With PBE, we obtain for tetragonal RbCuAlN2 (P-4m2, tetragonal) ((001) in-plane biaxial strain of -1%) (remark: doubtful) a mean in-plane stress (negative in compression) of -1.563 GPa. Measurements on unstrained Li2SrSnS4 (I-42m) find an optical gap of 3.1 eV (at an unstated temperature, from the absorption edge). Calculations on tetragonal Li2SrSnS4 (I-42m, tetragonal) (ε_[100] = +1.2%, uniaxial) with GW (G0W0@PBE) yield a calculated minimum direct energy gap of 3.957 eV. Calculations on hexagonal CrAl2 (P6/mmm, hexagonal) with PBE yield a DOS within ~0.2 eV of EF of 0.701 states/eV per atom and an average Fermi velocity of 2.580 10⁵ m/s. Calculations on Ti2Si3C5 (P3m1) (+0.5% uniaxial strain along [0001]) with PBE (remark: doubtful: it includes the strain energy of another functional's geometry) yield a strain energy Es of -0.618 meV per atom. With revTPSS, we obtain for trigonal PbMgSeTe (P3m1, trigonal) (at 1.5 GPa) a calculated minimum direct energy gap of 1.309 eV. Calculations on Ga2AlAs3 (I-4m2) with GFN1-xTB (tight binding) yield a volume of 23.2 A^3/atom. Calculations on trigonal WMoS2Se2 (P3m1, trigonal) ((0001) in-plane biaxial strain of -1%) with PBE+D3(BJ) yield a cell parameter a of 3.181 angstrom, a c of 24.96 angstrom, a volumetric mass density of 7.617 g/cm3, a mean nearest-neighbour distance of 2.441 angstrom, a shortest Mo–X distance (X in the first shell) of 2.397 angstrom and a longest Mo–X distance (X = first-shell neighbor) of 2.517 angstrom. Calculations on SnSiO4 (Pc) (+4.5% biaxial strain in the (001) plane) with GLLB-SC yield a directional harmonic mean hole mass ⟨1/mh*⟩⁻¹ of 5.922 m₀.